DFT results

| Compound | Space group | System | experiment | Functional | ΔH$_f$ [eV atom⁻¹] |
|---|---|---|---|---|---|
| ramsdellite titania | Pnma | - | TiO2 (P42/mnm): formation enthalpy -3.261 eV/atom (298 K, CODATA review of thermochemical data) | r2SCAN | -3.27 |
| Pa3 Ru3 Th4 | Cmcm | - | - | r2SCAN | -0.27 |
| Co1 P1 Ru1 | Pnma | - | - | r2SCAN | -0.35 |
| C$_2$N$_2$S$_2$ (thiocyanogen) | C2/c | - | - | r2SCAN+D4 | 0.56 |
| Cl1 H3 K1 O4 P1 | P3 | - | - | r2SCAN | -1.71 |
| As4 Na4 Ra2 Sn1 | P6$_1$ | - | - | r2SCAN+rVV10 | -0.74 |
| ScCrO$_3$ (scandium chromite) | C2 | - | - | r2SCAN | -3.08 |
| Ir1 Mo1 Ti8 | P4/n | - | - | r2SCAN | -0.27 |
| Fe1 Mn1 O2 | Pnma | - | - | r2SCAN+U | -1.67 |
| C3 Na2 O7 | C2 | - | - | HSE06 | -1.52 |
| B1 Cu1 La1 O4 | P-6 | - | - | r2SCAN | -2.49 |
| BiXeBr3 | I4132 | - | - | r2SCAN+rVV10 | -0.68 |
| Mn4 O26 Pd9 | C2/m | - | - | r2SCAN+U | -0.92 |
| Al1 Mn4 | P2$_1$/m | - | - | r2SCAN | -0.13 |
| Hg2 La1 | P6/mmm | spin polarisation off | - | r2SCAN | -0.58 |
| Ca3Ni5Ga | Imma | - | - | r2SCAN | -0.23 |